Compound; Symmetry; System; lab value; Theory; Remark; Result
NbMo8; I4/mmm, #139; -; -; OFR2; -; electronic DOS in a window of about ±0.2 eV centered on the Fermi energy 0.529 states/eV per atom
La3Pd2Ge4; C2/m, #12; -1% uniaxial strain along [010]; -; MVS; -; electronic DOS in a window of about ±0.2 eV centered on the Fermi energy 0.430 states/eV per atom
CaCrCoC2; I-4m2, #119; -; -; GGA-PBEsol; -; "electronic DOS in a window of about ±0.2 eV centered on the Fermi energy 0.723 states/eV per atom; spin polarisation near the Fermi level -25.13 %; Voigt–Reuss–Hill shear modulus 63.93 GPa; E_Hill 162.0 GPa; stiffness matrix element C11 295.9 GPa; stiffness matrix element C12 70.18 GPa"
TaCo2; I4/mmm, #139; -; -; GGA-PBEsol; -; "electronic DOS in a window of about ±0.2 eV centered on the Fermi energy 1.578 states/eV per atom; mean Fermi velocity ⟨vF⟩ 1.634 10⁵ m/s; spin polarisation near the Fermi level -72.29 %; maximum atom-resolved spin moment 0.922 μB"
Li2CaAg2Sb2; R-3m, #166; on the lattice of Li2CaAg2As2; -; GGA-PBEsol; -; electronic DOS in a window of about ±0.2 eV centered on the Fermi energy 0.172 states/eV per atom
HfZrIr2Co2In2; P-4m2; -1.6% biaxial strain in the (001) plane; -; PBEsol+SOC; -; "electronic DOS in a window of about ±0.2 eV centered on the Fermi energy 0.487 states/eV per atom; maximum atom-resolved spin moment 0.892 μB; maximum magnitude of the site-projected orbital moment 0.018 μB"
FeGe2; I4/mcm, #140; -; ordered moment 1.2 μB (for Fe); rSCAN; -; "electronic DOS in a window of about ±0.2 eV centered on the Fermi energy 0.398 states/eV per atom; spin polarisation near the Fermi level -9.75 %; maximum atom-resolved spin moment 1.925 μB"
PtB; R-3m; -; -; HSE; -; electronic DOS in a window of about ±0.2 eV centered on the Fermi energy 0.125 states/eV per atom
Pt2Si; I4/mmm; +1.2% biaxial strain in the (100) plane; -; r2SCAN+D3(BJ)-ATM+SOC; -; "electronic DOS in a window of about ±0.2 eV centered on the Fermi energy 0.247 states/eV per atom; mean Fermi velocity ⟨vF⟩ 10.16 10⁵ m/s; E_strain 3.523 meV per atom; mean in-plane normal stress in the tension-positive convention 2.903 GPa"
MoPd7; I4/mmm, #139; -2.25% biaxial strain in the (100) plane, other dimensions held; -; r²SCAN; -; "electronic DOS in a window of about ±0.2 eV centered on the Fermi energy 0.804 states/eV per atom; E_strain 22.23 meV per atom; mean in-plane normal stress in the tension-positive convention -11.36 GPa"
TaAgZn6; P4/mmm, #123; -; -; HSE; -; electronic DOS in a window of about ±0.2 eV centered on the Fermi energy 0.279 states/eV per atom
Ti2MnRh2NiGa2; P-4m2; -; -; AM05; -; electronic DOS in a window of about ±0.2 eV centered on the Fermi energy 0.429 states/eV per atom
Ni6Cu2Zn; Fmmm, #69; -; -; HSE; doubtful: the cell isn't fully relaxed; "electronic DOS in a window of about ±0.2 eV centered on the Fermi energy 0.343 states/eV per atom; spin polarisation near the Fermi level -25.41 %; maximum atom-resolved spin moment 0.825 μB"
La2FeNiO6; R-3, #148; -; -; MS-B86bl; -; "electronic DOS in a window of about ±0.2 eV centered on the Fermi energy 0.475 states/eV per atom; spin polarisation near the Fermi level -99.17 %; maximum atom-resolved spin moment 1.975 μB"
Fe3Pt4In; Pmmm, #47; -; -; GGA-PBEsol; -; "electronic DOS in a window of about ±0.2 eV centered on the Fermi energy 0.646 states/eV per atom; spin polarisation near the Fermi level -41.13 %; maximum atom-resolved spin moment 2.940 μB; magnetocrystalline anisotropy constant K (K > 0 for an easy axis) -3.705 MJ/m³; orbital part of the moment on the most strongly magnetic element 0.070 μB; Voigt–Reuss–Hill shear modulus 85.10 GPa"
PuO2; I41/amd; -; -; PBEsol+SOC; doubtful; electronic DOS in a window of about ±0.2 eV centered on the Fermi energy 1.283 states/eV per atom